[MACE-MPA-0 (machine-learned potential)] Hf₃ZrC₃N (space group Pmmm): B0 = 290 GPa
[rigid-ion Morse (force field)] SnSiGeO₆ (space group P1), under biaxial strain of -4.5% in the (001) plane, other dimensions fixed: strain energy per atom = 10.90 meV atom⁻¹, average in-plane normal stress (+ tensile, − compressive) = -2.580 GPa
[DFT-PBE] Ho4Ni13C4 (space group Cmmm): a-axis lattice constant = 11.70 Å, b-axis lattice constant = 11.96 Å, lattice parameter c = 3.843 Å
[DFT-PBE] In3BAs4 (space group Pm), +1.5% uniaxial strain along [010]: maximum first-shell B–neighbour separation r_max = 2.395 Å, average strain perpendicular to the loading direction = -0.354 %
[DFT-HSE06] MnN (space group Fm3̄m): calculated energy gap = 0.0 eV
[GW (G0W0 from PBE)] rock-salt ZnO: calculated minimum direct band gap = 3.219 eV [measured: ZnO (P63mc): band gap = 3.37 eV (powder, 10 K, photoluminescence)]
[rev-vdW-DF2] Ge₂SeTe (space group Pmn2₁), [001], [010] shear strain component = +1.12% (remark: doubtful: the gap is so narrow that the bands may be inverted): harmonic mean of the directional hole effective masses = 0.180 m_0
[DFT (LDA)] InGaTe₂, 2D slab: calculated minimum direct band gap = 1.381 eV
[optB88-vdW] GaAl₇As₄Sb₄ (space group Cm), under biaxial strain of +3% in the (100) plane: calculated minimum direct band gap = 0.341 eV
[DFT-PBEsol] gamma-Ni₂SiO₄, under biaxial strain of -2.4% in the (111) plane: a-axis lattice constant = 7.962 Å, density = 5.523 g/cc, average nearest-neighbour interatomic distance = 1.760 Å, distance from silicon to the closest atom in its first coordination shell = 1.656 Å, maximum first-shell Si–neighbour separation r_max = 1.659 Å, relative change in the (111) interplanar spacing = 2.481 % [measured: unstrained Ni2SiO4 (spinel, Fd-3m): a = 8.045 Å, density = 5.346 g/cm³ (from X-ray cell)]
[DFT-PBE] Mn2FeO3 (space group P2/m), -2.25% biaxial strain in the (001) plane: a-axis lattice constant = 5.252 Å, b-axis lattice constant = 3.035 Å, lattice parameter c = 7.747 Å, density = 5.747 g/cc, average nearest-neighbour interatomic distance = 2.160 Å, distance from manganese to the closest atom in its first coordination shell = 2.136 Å
[rev-vdW-DF2] TiWN (space group Cm), under biaxial strain of -0.75% in the (001) plane: DOS within ~0.2 eV of EF = 0.365 states/eV per atom